Simulation summary

Co in Fm3̄m / DFT (PBEsol) / near-Fermi-level density of states (DOS, window half-width ≈ 0.2 eV) 1.184 states/eV per atom / Fermi-surface average of vF 3.724 10⁵ m/s / spin polarisation in the vicinity of the Fermi level -73.50 % / highest spin magnetic moment among all atomic sites 1.725 Bohr magnetons; vs experiment: Co (cubic close-packed (fcc), nanocrystalline, Fm-3m): ordered moment 1.8 μB (film, 21.6 nm, for Co, 300 K, SQUID magnetometry)
CaIn in Pm-3m / DFT (PBEsol) / near-Fermi-level density of states (DOS, window half-width ≈ 0.2 eV) 0.480 states/eV per atom / Fermi-surface average of vF 8.803 10⁵ m/s